DFT results

1. titanium tantalum nitride (TiTa₂N₃) (space group I4/mmm), (0 0 1) surface, 19.5 Å film: PBEsol surface energy 1.24 J/m2
2. (112̄0) δ-tungsten mononitride surface (space group P6̄m2), 7.2 Å film: PBE work function 4.53 eV; vs expt.: WN (phase not stated): work function 5 eV (capacitor top electrode material)
3. (1 0 0) orthorhombic nickel germanide surface (space group Pnma), 5.3 Å film: PBEsol surface energy 1.86 J/m2
4. GeNi₂SiTi₂ (space group Pmn2₁): RPBE (remark: doubtful: it includes the strain energy of another functional's geometry) energy of mixing from TiNiGe and TiNiSi in the Pnma structure 0.408 meV/atom
5. m-lanthanum niobate, neutral point defect Nbᵢ, 24-atom cell: PBE computed widest gap near the Fermi level 2.425 eV, computed gap between filled and empty levels 0.146 eV; vs expt.: undoped LaNbO4 (monoclinic fergusonite, C2/c): band gap 4.35 eV (powder, UV-vis diffuse reflectance)
6. AlAsIn₃P₃ (space group R3m): r2SCAN+D3(BJ) computed widest gap near the Fermi level 1.222 eV, computed gap between filled and empty levels 1.222 eV
7. auric oxide (Au₂O₃) (space group Fdd2), (0 1 0) surface, 6.4 Å film: PBE (remark: doubtful: it includes the strain energy of another functional's geometry) surface energy 1.10 J/m2
8. SSe₅Sn₃ (space group Cm): HSE06@PBE computed band gap 1.28 eV; vs expt.: SSe5Sn3 (alloy, P-3m1): optical gap 1.41 eV (300 K, piezoreflectance)
9. tantalum tungsten silicide (TaWSi₄) (space group C2/m), neutral point defect Si_W, 36-atom cell, from the pure elements: LDA (remark: doubtful: it includes the strain energy of another functional's geometry) defect formation energy 3.66 eV
10. aluminum gallium phosphide (Al₃GaP₄) (space group Cm), (0 1 0) surface, 7.7 Å film: PBEsol mean distance to the nearest neighbour 2.324 Å, distance between the film's outermost nuclei 6.184 Å, shortest distance between two atoms 2.295 Å
11. Sn3Ge5S4Se4 (space group Pm), sheet, 1 layer: rev-vdW-DF2 hole mass (harmonic mean over directions) 0.306 m_e
12. parkerite-type Bi₂Rh₃S₂, point defect Sn_Bi (site 1 of 2), 25% Sn: SCAN density of states within about 0.4 eV of the Fermi level 0.376 states/eV per atom
13. GeO₈Si₂Sn (space group P1): HSE06 computed band gap 5.02 eV
14. gold thallium iodide (AuTlI₄) (space group P2₁/c): rev-vdW-DF2 volume 39.8 Å³/atom
15. (112̄0) AlAsInSb surface (space group P3m1), 6.6 Å film: PET-MAD-S 1.6 (machine-learned potential) surface energy 0.57 J/m2
16. cesium lithium vanadium sulfide (Cs₂LiVS₄) (space group Fddd), (1 0 0) surface, 5.8 Å film: PBE ionization energy 3.34 eV
17. Ag2CuAl2 (space group Immm): PET-MAD-S 1.6 (machine-learned potential) volume 15.4 Å³/atom
18. wurtzite ZnTe (space group P63mc): PET-MAD-S 1.6 (machine-learned potential) volume 28.5 Å³/atom; vs expt.: volume 27.59 Å³/atom (diffraction)
19. Mg2SnSiN4 (space group I-4), (100) surface, 9.5 Å film: PBE (remark: doubtful: the gap is so narrow that the bands may be crossed or inverted) computed band gap 0.02 eV
20. tantalum tungsten molybdenum phosphide (TaWMoP₃) (space group Pm): SevenNet-l3i5 (machine-learned potential) volume 15.1 Å³/atom
21. TiSiO4 (space group F-43m), Ga substituting for Ti, 1 in 4: PBEsol lattice constant a 7.898 Å, mean distance from the doped site to its 4 nearest neighbours 1.803 Å, change in volume per atom -0.140 %
22. (1 1 0) fluorite-type cobalt disilicide surface, 7.5 Å film: PBE (remark: doubtful: it includes the strain energy of another functional's geometry) surface energy 1.68 J/m2
23. hafnium titanate (HfTiO₄) (space group C2/m), (0 0 1) surface, 21.6 Å film: PBE electron affinity 3.63 eV
24. PtNi3 (space group C2/m), (100) surface, 8.5 Å film: SevenNet-0 (machine-learned potential) surface energy 1.71 J/m2